Calculated properties

Nb8Ni3Au (space group C2/m); r2SCAN; bulk modulus B0: 190 GPa
Ge3O8Zn2 (space group C2/m); r2SCAN; lattice constant a: 9.810 Å; unit-cell parameter b: 5.703 Å; unit cell dimension c: 4.937 Å; crystallographic density Dx: 5.851 g/cc; avg. NN distance rNN: 1.891 Å; conventional unit cell angle β: 101.6 degrees; vs observed: Ge3O8Zn2 (ordered spinel, P4332): density = 5.72 g/cm³ (X-ray density)
CoNi2Ru2 (space group I4mm); PET-OMat-S (machine-learned potential); C44: 161.2 GPa; ν_VRH: 0.275; polycrystalline longitudinal sound velocity: 5.839 km s⁻¹; polycrystalline transverse sound velocity: 3.254 km s⁻¹; Debye temperature derived from elastic moduli: 471.1 K
HfTe6VZr (space group Cm), AFM stacking of FM (110) layers; HSE06+D3(BJ); calculated band gap: 0.00 eV
Cu2NiSn (space group P4/mmm); AM05; average volume per atom: 13.2 A^3/atom; vs observed: Cu2NiSn (Fm-3m): volume = 13.26 Å³/atom (diffraction)
NbSb2Sr (space group R-3m); HSE06; N(E) within ~0.2 eV of EF: 0.518 states/eV per atom
CSi3Sn4 (space group Amm2), -0.5% (001) biaxial strain; PET-MAD-S 1.6 (machine-learned potential); E_strain: 0.369 meV per atom; direction-averaged in-plane stress σip (positive for tension): -0.490 GPa
S8Si3Zr (space group C2/m); rVV10; average volume per atom: 20.0 A^3/atom
IrRuSc2 (space group Fm-3m); PBEsol; C44: 72.58 GPa; ν_VRH: 0.300; polycrystalline longitudinal sound velocity: 5.297 km s⁻¹; polycrystalline transverse sound velocity: 2.829 km s⁻¹; Debye temperature derived from elastic moduli: 373.2 K
HfGa2-type Al2Ti, +1.5% (001) biaxial strain; r2SCAN; average volume per atom: 16.0 A^3/atom; vs observed: unstrained Al2Ti (Cmmm): volume = 16.09 Å³/atom (diffraction)
Ge3N8Si3 (space group R3), +0.75% (0001) biaxial strain; DD-r²SCANH; calculated band gap: 5.01 eV
CdHg3Mg4S2Se6 (space group Cm), +2% axial strain in the [010] direction; PBEsol; average volume per atom: 26.7 A^3/atom
Co2S2SeSn (space group C2/m); r2SCAN; crystallographic density Dx: 6.249 g/cc; avg. NN distance rNN: 2.305 Å; lattice constant a: 11.86 Å; unit-cell parameter b: 6.710 Å; unit cell dimension c: 5.073 Å; conventional unit cell angle β: 90.74 degrees
CaPdSn6 (space group P4/mmm); HSE06; N(E) within ~0.2 eV of EF: 0.437 states/eV per atom
HfSe2Te2Ti (space group P-3m1); rev-vdW-DF2; calculated band gap: 0.00 eV
Cd5SSe5Zn (space group P3m1), (0001) biaxial strain, ε∥ = -3%, ε⊥ = 0; Stillinger-Weber (force field); E_strain: 22.23 meV per atom; direction-averaged in-plane stress σip (positive for tension): -4.747 GPa
Ge6S2SeTe3 (space group C2/m); evGW0@r²SCAN; calculated band gap: 0.24 eV
HfSe6Zr5 (space group P-62m); HISS+SOC; N(E) within ~0.4 eV of EF: 0.264 states/eV per atom
Ba2CaSSe3Sr (space group Pm); HSE06; lattice constant a: 7.737 Å; unit-cell parameter b: 4.457 Å; unit cell dimension c: 7.757 Å; crystallographic density Dx: 4.423 g/cc; avg. NN distance rNN: 3.091 Å
BFe2Ni (space group I-4), [001] axis strained by +1%, remaining dimensions unchanged; r2SCAN; N(E) within ~0.4 eV of EF: 0.641 states/eV per atom; spin polarisation near the Fermi level: -50.95 %; maximum site-projected spin moment: 2.769 Bohr magnetons; E_strain: 1.104 meV per atom; σ_uniaxial (tensile > 0): 3.462 GPa
nitrogen (space group C222_1); r²SCAN+D3(BJ); strong-absorption edge at α = 10 × 10⁴ cm⁻¹: 8.909 eV; reflectivity at 589 nm: 2.951 %; n(589 nm): 1.415; extinction coefficient κ (λ = 589 nm): 0.000; n(193 nm): 1.553; extinction coefficient κ (λ = 193 nm): 0.000; vs observed: N2 (solid): refractive index = 1.22 (at 488 nm, 60 K)
Cr3Ge2V3 (space group R32), -0.8% (0001) biaxial strain; optB88-vdW; N(E) within ~0.2 eV of EF: 0.503 states/eV per atom
Au3Zn8 (space group C2/m); HISS; N(E) within ~0.4 eV of EF: 0.163 states/eV per atom
In3Pd12Sn (space group P4/mmm); r²SCAN+rVV10; N(E) within ~0.4 eV of EF: 0.670 states/eV per atom